Simulation summary

crystal  space group  case  method  remark  highest phonon wavenumber at q = 0 (without LO–TO splitting) [cm⁻¹]  experiment
ZnAlAsO  Pca2₁  -  r²SCAN+D3(BJ)  without LO-TO splitting  647  -
ordered Cs₀.₅K₁.₅Se  P4̄m2  -  PET-MAD-S 1.6 (machine-learned potential)  without LO-TO splitting  138  -
Ir₅RhSi₄  C2/m  (001) in-plane biaxial strain of +1.2%  PET-OMat-S (machine-learned potential)  without LO-TO splitting  451  -
BaAl₂O₄ (barium aluminate)  I4₁/a  -  r²SCAN+D3(BJ)-ATM  without LO-TO splitting  729  -
Si  Ia-3  -  DFT (r2SCAN)  without LO-TO splitting  457  Si (Fd-3m): highest zone-centre phonon = 520 cm⁻¹ (Raman scattering)
Sr₂Al₃Ge  R3̄m  -  MACE-MPA-0 (machine-learned potential)  without LO-TO splitting  230  -
Cd₂ZnTe₃  P3m1  (0001) in-plane biaxial strain of -0.5%  SevenNet-0 (machine-learned potential)  without LO-TO splitting  158  -
ZrMoSe₂Te₂  P2/m  -  r²SCAN+rVV10  without LO-TO splitting  253  -
3R-MoTe2  R3m  -  rVV10  without LO-TO splitting  269  MoTe2 (P63/mmc): highest zone-centre phonon = 290 cm⁻¹ (micro-Raman)
Cu₂CdSiS₂Se₂  Fmm2  P = 2 GPa  DFT (r2SCAN)  without LO-TO splitting  478  -
Ta₂CuAs₄  P4̄m2  -  MACE-MPA-0 (machine-learned potential)  without LO-TO splitting  242  -
BaMgCu₂P₂  P3̄m1  (112̄0) in-plane biaxial strain of +0.5%  DFT (r2SCAN)  without LO-TO splitting  270  -
ordered In₀.₅Ga₀.₅Sb  Cm  -  MACE-MPA-0 (machine-learned potential)  without LO-TO splitting  196  -
Hg₃SSe₂  P3m1  -  GAM  without LO-TO splitting  234  -
Ru5Ni  P-6m2  at 10 GPa  DFT (r2SCAN)  without LO-TO splitting  290  -
CaTiPt₂Al  I4̄m2  -  DFT (r2SCAN)  without LO-TO splitting  331  -